DFT results

Crystal, Space group, System, Method, Result, measured
Cu2 P2 Zr1, "P3̄m1, no. 164", -, PBEsol, unit-cell parameter a 3.772 Å; unit-cell parameter c 6.083 Å; volumetric mass density 6.208 g/cm3; average nearest-neighbor distance ⟨d_NN⟩ 2.349 Å; d_min(Cu–first shell) 2.270 Å; longest Cu bond length in the first coordination shell 2.368 Å, -
Al2 La1 Lu1 O6, "Pmma, no. 51", ε_biax = -2.4% in the (010) plane, PBE, unit-cell parameter a 7.341 Å; length of lattice vector b 5.384 Å; unit-cell parameter c 5.203 Å; volumetric mass density 7.490 g/cm3; average nearest-neighbor distance ⟨d_NN⟩ 1.959 Å; d_min(Lu–first shell) 2.199 Å, -
Ni1 Pd4 Pt3 Si8, "Pm, no. 6", under 3 GPa, LDA, unit-cell parameter a 5.465 Å; length of lattice vector b 3.466 Å; unit-cell parameter c 11.79 Å; volumetric mass density 9.624 g/cm3; average nearest-neighbor distance ⟨d_NN⟩ 2.378 Å; d_min(Ni–first shell) 2.313 Å, -
SrCaCu2O4, P4/mmm, -3% biaxial strain in the (110) plane, PBEsol, unit-cell parameter a 3.830 Å; unit-cell parameter c 6.389 Å; volumetric mass density 5.656 g/cm3; average nearest-neighbor distance ⟨d_NN⟩ 2.060 Å; d_min(Sr–first shell) 2.550 Å; longest Sr bond length in the first coordination shell 2.550 Å, -
ordered Hf₀.₂Ti₀.₈N, "R3̄m, no. 166", ε_biax = +1% in the (0001) plane, PBEsol, unit-cell parameter a 3.055 Å; unit-cell parameter c 36.57 Å; volumetric mass density 7.413 g/cm3; average nearest-neighbor distance ⟨d_NN⟩ 2.136 Å; d_min(Ti–first shell) 2.121 Å; longest Ti bond length in the first coordination shell 2.148 Å, -
ordered InGa₀.₅Al₀.₅O₃, "R3, no. 146", -, PBEsol, unit-cell parameter a 5.209 Å; unit-cell parameter c 13.59 Å; volumetric mass density 6.587 g/cm3; average nearest-neighbor distance ⟨d_NN⟩ 1.958 Å; d_min(Al–first shell) 1.893 Å; longest Al bond length in the first coordination shell 1.994 Å, -
Li2 O6 Sb1 Ta1, "P4/m, no. 83", -, PBE, unit-cell parameter a 5.413 Å; unit-cell parameter c 3.945 Å; volumetric mass density 5.927 g/cm3; average nearest-neighbor distance ⟨d_NN⟩ 2.064 Å; d_min(O–first shell) 1.972 Å; longest O bond length in the first coordination shell 1.993 Å, -
ordered Ge₀.₈₇₅Si₀.₁₂₅, "P3m1, no. 156", uniaxial strain ε = -1.5% along [112̄0], PBEsol, unit-cell parameter a 3.987 Å; unit-cell parameter c 13.11 Å; volumetric mass density 4.986 g/cm3; average nearest-neighbor distance ⟨d_NN⟩ 2.430 Å; d_min(Ge–first shell) 2.416 Å; longest Ge bond length in the first coordination shell 2.472 Å, -
Cr1 Hf1 N3 Nb1, "Imm2, no. 44", under 16 GPa, PBEsol, unit-cell parameter a 3.020 Å; length of lattice vector b 4.300 Å; unit-cell parameter c 9.001 Å; volumetric mass density 10.38 g/cm3; average nearest-neighbor distance ⟨d_NN⟩ 2.084 Å; mean distance d_avg of the 6 nearest atoms from the Cr site 2.090 Å, -
zirconium ditelluride, -, 2D sheet, PBEsol, unit-cell parameter a 3.876 Å; average nearest-neighbor distance ⟨d_NN⟩ 2.882 Å; thickness between the outermost atoms 3.633 Å, -
Bi5 Mn9 Pr1, "P6₃/mmc, no. 194", -, PBE, unit-cell parameter a 8.333 Å; unit-cell parameter c 11.21 Å, -
kesterite CZTSe, -, ε_biax = +1.5% in the (001) plane, PBEsol, unit-cell parameter a 5.744 Å; unit-cell parameter c 11.10 Å; volumetric mass density 5.688 g/cm3; average nearest-neighbor distance ⟨d_NN⟩ 2.428 Å; d_min(Se–first shell) 2.393 Å; longest Se bond length in the first coordination shell 2.599 Å, "Cu2ZnSnSe4 (tetragonal, I-4): density 5.657 g/cm³ (single crystal, grown by chemical transport, X-ray density); unstrained Cu2ZnSnSe4 (kesterite, I-4): a = 5.68 Å"
ordered Hf₀.₅Zr₀.₅Si₀.₇₅Ge₀.₂₅, "Pm, no. 6", -, PBEsol, unit-cell parameter a 5.273 Å; length of lattice vector b 3.746 Å; unit-cell parameter c 7.443 Å; volumetric mass density 8.405 g/cm3; average nearest-neighbor distance ⟨d_NN⟩ 2.581 Å; interaxial angle β in the conventional cell 110.7 degrees, -
Ta5NbC6, C2/m, +0.8% uniaxial strain along [100], r²SCAN, unit-cell parameter a 10.57 Å; length of lattice vector b 3.157 Å; unit-cell parameter c 8.925 Å; volumetric mass density 13.20 g/cm3; average nearest-neighbor distance ⟨d_NN⟩ 2.224 Å; d_min(C–first shell) 2.217 Å, -
Mg2 O3 Zn1, "P3̄m1, no. 164", uniaxial strain ε = +1.6% along [11̄00], r²SCAN, unit-cell parameter a 3.022 Å; unit-cell parameter c 7.282 Å; volumetric mass density 4.720 g/cm3; average nearest-neighbor distance ⟨d_NN⟩ 2.099 Å; d_min(Zn–first shell) 2.129 Å; longest Zn bond length in the first coordination shell 2.170 Å, -
Au1 Ge3 La2 Si3, "Amm2, no. 38", -, PBEsol, unit-cell parameter a 4.168 Å; length of lattice vector b 4.053 Å; unit-cell parameter c 22.39 Å; volumetric mass density 6.821 g/cm3; average nearest-neighbor distance ⟨d_NN⟩ 2.579 Å; d_min(Si–first shell) 2.395 Å, -
As2 Eu1 In2, "P6₃/mmc, no. 194", uniaxial strain ε = +2% along [11̄00], PBEsol, unit-cell parameter a 4.269 Å; unit-cell parameter c 17.39 Å; volumetric mass density 6.513 g/cm3; average nearest-neighbor distance ⟨d_NN⟩ 2.772 Å; d_min(As–first shell) 2.708 Å; longest As bond length in the first coordination shell 3.046 Å, "unstrained As2 Eu1 In2 (P63/mmc): a = 4.207, c = 17.889 Å (single crystal, single-crystal X-ray diffraction); unstrained As2 Eu1 In2 (hexagonal, P63/mmc): density 6.438 g/cm³ (single crystal, 90 K, calculated from X-ray cell)"
LiSr3IrO6, R-3c, -, PBEsol, unit-cell parameter a 9.586 Å; unit-cell parameter c 11.09 Å; volumetric mass density 6.300 g/cm3; average nearest-neighbor distance ⟨d_NN⟩ 2.135 Å; d_min(Li–first shell) 2.246 Å; longest Li bond length in the first coordination shell 2.246 Å, -
wurtzite copper(I) iodide, "P6₃mc, no. 186", uniaxial strain ε = +2% along [0001], PBE, unit-cell parameter a 4.266 Å; unit-cell parameter c 7.200 Å; volumetric mass density 5.573 g/cm3; average nearest-neighbor distance ⟨d_NN⟩ 2.640 Å; d_min(I–first shell) 2.640 Å; longest I bond length in the first coordination shell 2.650 Å, "unstrained CuI (F-43m): density 5.62 g/cm³ (288 to 298 K); unstrained CuI (wurtzite, P63mc): a = 4.31 Å (298 K)"
Ag2 Ga1 Te4 V1, "I4̄, no. 82", uniaxial strain ε = +1% along [001], LDA, unit-cell parameter a 6.124 Å; unit-cell parameter c 12.24 Å; volumetric mass density 6.126 g/cm3; average nearest-neighbor distance ⟨d_NN⟩ 2.613 Å; d_min(V–first shell) 2.574 Å; longest V bond length in the first coordination shell 2.574 Å, -
Al1 As1 B1 N1, "P6̄m2, no. 187", -, PBE+D3(BJ), unit-cell parameter a 3.253 Å; unit-cell parameter c 6.506 Å; volumetric mass density 3.528 g/cm3; average nearest-neighbor distance ⟨d_NN⟩ 1.878 Å, -
ordered GaP₀.₂₅As₀.₂₅Sb₀.₅, "Cm, no. 8", ε_biax = -2% in the (001) plane, PBE, unit-cell parameter a 13.57 Å; length of lattice vector b 4.106 Å; unit-cell parameter c 7.340 Å; volumetric mass density 5.171 g/cm3; average nearest-neighbor distance ⟨d_NN⟩ 2.471 Å; d_min(P–first shell) 2.376 Å, -
Co1 Ge3 Pt1, "Pnma, no. 62", -, PBE, unit-cell parameter a 16.63 Å; length of lattice vector b 3.107 Å; unit-cell parameter c 6.233 Å, -
Gd1 Na1 S1 Se1, "R3m, no. 160", -, PBEsol, unit-cell parameter a 4.054 Å; unit-cell parameter c 20.19 Å; volumetric mass density 5.049 g/cm3; average nearest-neighbor distance ⟨d_NN⟩ 2.829 Å; d_min(Na–first shell) 2.944 Å; longest Na bond length in the first coordination shell 2.980 Å, -
ordered SrHf₀.₅Ti₀.₅O₃, "Amm2, no. 38", uniaxial strain ε = +2.4% along [100], r²SCAN, unit-cell parameter a 8.151 Å; length of lattice vector b 5.681 Å; unit-cell parameter c 5.704 Å; volumetric mass density 6.257 g/cm3; average nearest-neighbor distance ⟨d_NN⟩ 2.103 Å; d_min(Sr–first shell) 2.722 Å, -
Ir₂Pb₂O₇ pyrochlore, -, -, PBEsol, unit-cell parameter a 10.27 Å; volumetric mass density 11.18 g/cm3; average nearest-neighbor distance ⟨d_NN⟩ 2.053 Å; d_min(Pb–first shell) 2.223 Å; longest Pb bond length in the first coordination shell 2.223 Å, -
Dy3Ni2Cd9, Immm, -, PBE, unit-cell parameter a 4.828 Å; length of lattice vector b 10.38 Å; unit-cell parameter c 12.22 Å, -
C1 Ga1 Ge1 V1, "P3m1, no. 156", -, PBE, unit-cell parameter a 3.268 Å; unit-cell parameter c 6.925 Å; volumetric mass density 5.324 g/cm3; average nearest-neighbor distance ⟨d_NN⟩ 2.049 Å, -
Al2 As2 Ga1 P1, "Cm, no. 8", uniaxial strain ε = +2.4% along [100], PBE, unit-cell parameter a 13.58 Å; length of lattice vector b 3.992 Å; unit-cell parameter c 5.637 Å; volumetric mass density 3.671 g/cm3; average nearest-neighbor distance ⟨d_NN⟩ 2.432 Å; d_min(As–first shell) 2.472 Å, -
ordered RuGe₀.₂₅Si₀.₇₅, "R3, no. 146", ε_biax = -1.5% in the (0001) plane, r²SCAN, unit-cell parameter a 6.585 Å; unit-cell parameter c 8.373 Å; volumetric mass density 8.891 g/cm3; average nearest-neighbor distance ⟨d_NN⟩ 2.385 Å; d_min(Ge–first shell) 2.442 Å; longest Ge bond length in the first coordination shell 2.943 Å, -
Ni2GeSi, Pmn21, -, PBE, unit-cell parameter a 3.394 Å; length of lattice vector b 5.341 Å; unit-cell parameter c 5.728 Å; volumetric mass density 6.976 g/cm3; average nearest-neighbor distance ⟨d_NN⟩ 2.323 Å; d_min(Ge–first shell) 2.368 Å, -
ordered Sn₀.₅Si₁.₅GeC, "Cm, no. 8", ε_biax = -0.5% in the (010) plane, PBE, unit-cell parameter a 16.23 Å; length of lattice vector b 3.062 Å; unit-cell parameter c 5.277 Å; volumetric mass density 4.745 g/cm3; average nearest-neighbor distance ⟨d_NN⟩ 2.084 Å; d_min(Ge–first shell) 2.486 Å, -